First-principles data

## MgPb$_{3}$S$_{5}$Sn (R3m, rhombohedral), -1.2% uniaxial strain parallel to [0001]
HSE06 hybrid DFT results
mean atomic volume: 24.2 Å³ per atom

## Ag$_{2}$GeNiS$_{4}$ (I-4, tetragonal)
PBEsol+SOC results
total magnetic moment per atom: 0.23 μB/atom

## VSb4 (C2/c)
HSE06 hybrid DFT results
remark: doubtful: it relaxed to a cell whose proportions differ from the given one's by over 8%
ΔH$_{f}$: -0.18 eV/atom

## N$_{2}$Nb$_{4}$SSn (P-6m2, hexagonal)
r2SCAN meta-GGA results
mean atomic volume: 14.8 Å³ per atom

## beta-LiAl (Fd-3m), +2.25% biaxial strain in the (110) plane
HSE12 results
theoretical VBM–CBM gap: 0.00 eV
observed: unstrained LiAl (NaTl type, Fd-3m): band gap = 0 eV (metallic, no gap)

## cubic spinel cadmium indate, +1% uniaxial deformation along [001], cell otherwise fixed
PET-OMat-S (machine-learned potential) results
ΔE vs. the undeformed cell: 0.732 meV atom⁻¹
uniaxial stress (tension positive): 1.590 GPa

## anatase-type NOTa, ε$_{biax}$ = -1.5% in the (001) plane
r2SCAN meta-GGA results
remark: without LO-TO splitting
top zone-centre optical mode: 786 cm^-1
observed: unstrained NOTa (P21/c): highest zone-centre phonon = 835 cm⁻¹ (powder, Raman at ambient conditions)

## Al$_{2}$C$_{3}$Ta (P-3m1, trigonal)
MACE-MPA-0 (machine-learned potential) results
remark: without LO-TO splitting
top zone-centre optical mode: 595 cm^-1

## BiHf$_{2}$ (I4/mmm, tetragonal)
DFT (PBEsol) results
density of states N(E) averaged over approximately E$_{F}$ ± 0.2 eV: 0.856 states/eV per atom

## Ag$_{3}$NaS$_{4}$Zr (P-43m, cubic)
r2SCAN meta-GGA results
directionally averaged hole effective mass (harmonic mean): 0.773 m_e

## Ta₂CaSr₂BaO₉ (P-3m1, No. 164)
r2SCAN+D3(BJ) results
mean atomic volume: 14.1 Å³ per atom

## TaW$_{3}$ (P4/mmm, tetragonal)
TM results
density of states N(E) averaged over approximately E$_{F}$ ± 0.2 eV: 0.352 states/eV per atom
Fermi-surface average of v$_{F}$: 7.637 10⁵ m/s

## CdCu$_{2}$O$_{8}$V$_{2}$Zn (C2/m, monoclinic), ε$_{biax}$ = +3% in the (001) plane
DFT (PBEsol) results
theoretical VBM–CBM gap: 1.39 eV

## MnPt (Pm-3m, cubic), in the NiMn lattice
LDA (VWN) results
density of states N(E) averaged over approximately E$_{F}$ ± 0.2 eV: 1.177 states/eV per atom
Fermi-surface average of v$_{F}$: 3.979 10⁵ m/s
spin polarisation of the electronic states near the Fermi level: -24.45 %
maximum local spin moment: 3.212 μB
observed: unstrained MnPt (P4/mmm): ordered moment = 4.3 μB (powder, for Mn, 295 K, neutron diffraction)

## BeCd$_{2}$MgSeTe$_{3}$ (Cm, monoclinic)
DFT (PBEsol) results
mean atomic volume: 28.9 Å³ per atom

## magnesium selenate (I-4, tetragonal)
AM05 results
theoretical VBM–CBM gap: 4.45 eV

## Al$_{2}$SrTe$_{4}$ (I422, tetragonal), ε$_{biax}$ = -1.5% in the (001) plane
r2SCAN meta-GGA results
strain along the (001) plane normal: 0.625 %

## CdCu$_{4}$Sc (F-43m, cubic), in the ScCu$_{4}$In lattice
MS2 results
density of states N(E) averaged over approximately E$_{F}$ ± 0.2 eV: 0.489 states/eV per atom

## Na$_{2}$O$_{6}$SeSi (R3, rhombohedral)
ωB97X results
theoretical VBM–CBM gap: 10.06 eV

## CuRhScZr (F-43m, cubic)
HISS results
remark: without LO-TO splitting
top zone-centre optical mode: 242 cm^-1

## Cd$_{3}$Se$_{2}$Te (C222, orthorhombic)
DFT (PBEsol) results
mean atomic volume: 30.0 Å³ per atom

## AsLa$_{2}$P (R-3m, rhombohedral)
HSE06 hybrid DFT results
density of states N(E) averaged over approximately E$_{F}$ ± 0.2 eV: 0.033 states/eV per atom

## La$_{3}$STe$_{2}$ (P-3m1, trigonal)
DFT (PBEsol) results
ΔH$_{f}$: -1.80 eV/atom

## Cu2SnSb (R3m), on the lattice of Au2SnSb
DFT (PBEsol) results
density of states N(E) averaged over approximately E$_{F}$ ± 0.2 eV: 0.500 states/eV per atom
Fermi-surface average of v$_{F}$: 8.335 10⁵ m/s
direction-averaged Drude plasma frequency: 6.638 eV
intraband plasma frequency ω$_{p}$ (E ∥ ab): 6.586 eV
Drude plasma energy ħω_p along the c axis: 6.739 eV
orientation-averaged ρλ product: 10.27 10⁻¹⁶ Ω m²

## BiMg$_{4}$P$_{2}$Rb (P4/mmm, tetragonal)
r2SCAN meta-GGA results
CBM effective mass: 0.37 m_e

## SnPb3F4Br4 (Cm), +1.6% uniaxial strain along [010]
DD-RSH-CAM+SOC results
theoretical VBM–CBM gap: 3.45 eV

## MgSe$_{2}$Te$_{2}$Zn$_{3}$ (P3m1, trigonal)
vdW-DF-cx results
bulk modulus B: 47 GPa

## CsF$_{6}$LiPt (P312, trigonal)
r2SCAN+SOC results
ΔH$_{f}$: -2.36 eV/atom

## GaInSTe (P-3m1, trigonal)
BEEF-vdW results
mean atomic volume: 30.9 Å³ per atom

## Al$_{2}$Ga$_{3}$In$_{3}$N$_{8}$ (P3m1, trigonal)
Hartree-Fock results
mean atomic volume: 12.7 Å³ per atom

## 33R-silicon carbide, biaxially strained by +3% in the (0001) plane, cell otherwise fixed
HSE06 hybrid DFT results
theoretical VBM–CBM gap: 2.73 eV
observed: unstrained SiC (33R, R3m): band gap = 3.0 eV

## magnesium tin nitride (I-42d, tetragonal)
DFT-LDA results
directionally averaged hole effective mass (harmonic mean): 0.382 m_e